* Al7Cu2Ru (space group P4/mnc): r2SCAN, for the best-conducting or the mean polarisation (remark: above a zero of ε1 at 1.19 eV that is too damped to count) Epl of the lowest plasmon mode (best-conducting or average polarization) 17.39 eV
* Ba4Se3Br (space group I4/mmm): r2SCAN+rVV10 formation energy from the elements -2.29 eV per atom
* Ta2LiSe4 (space group Pnnm): r2SCAN+rVV10 a-axis plasma energy ħω_p 3.05 eV, plasma frequency along the b axis 1.30 eV, plasma frequency for light polarized along c 2.88 eV, ħω_p (largest principal component) 3.05 eV
* YMoB4 (space group Pbam): r2SCAN+rVV10 theoretical direct band gap 0.45 eV [observed: band gap 0.28 eV (resistivity vs temperature)]
* RbCd4As3 (space group R-3m): G0W0 from r2SCAN G0W0 band narrowing at the Fermi level (r2SCAN starting point) -14 %, G0W0 occupied bandwidth (r2SCAN starting point) 5.62 eV, G_0W_0(r²SCAN) QP spectral weight Z at the Fermi energy 0.717
* clinopyroxene CoCaSi2O6: r2SCAN+U mean atomic volume 11.1 A^3/atom [observed: volume 11.09 Å³/atom (diffraction)]
* Ga3PSe3 (space group Pmn21): hybrid DFT (HSE06) (remark: or more) mh* in the heaviest direction (HSE06) 50 m₀
* V6GeSi(210) (space group Pm-3): DFT (r2SCAN) E_surf 2.42 J m-2
* Ti4PbCa3O12 (space group Pm): r2SCAN+rVV10 mean atomic volume 11.4 A^3/atom
* Cs2SiSe3 (space group C2/m): perturbation theory (r2SCAN) electronic dielectric constant supplied to AMSET 3.7
* ZnGeAsP (space group I212121): phonons at Γ and the response to a field (r2SCAN) static dielectric constant εs (AMSET input) 13.4, effective phonon energy for polar optical scattering 39 meV
* Ga2Sr2S5 (space group P-3m1): r2SCAN+rVV10 maximum directional lattice thermal conductivity at 300 K from the Boltzmann transport equation with r2SCAN 6.76 W m⁻¹ K⁻¹
* InGe2Sb (space group I-42d): Boltzmann equation in r2SCAN+rVV10 off-diagonal share of the phonon thermal conductivity at 300 K (r2SCAN including dispersion interactions) 0.92 %, mean fractional phonon linewidth ⟨Γ/ω⟩ at T = 300 K from vdW-corrected r²SCAN 0.5 %
* CdMgSeS (space group P3m1): r2SCAN's bands fitted to HSE06's (with spin-orbit coupling) SOC-included HSE06 gap of the input bands 2.29 eV
* CaTa2O6 (space group Pnma): hybrid DFT (HSE06) mean atomic volume 12.4 A^3/atom [observed: volume 12.41 Å³/atom (diffraction)]
* Sr2Sb (space group I4/mmm): r2SCAN+rVV10 net spin moment 0.00 μB per atom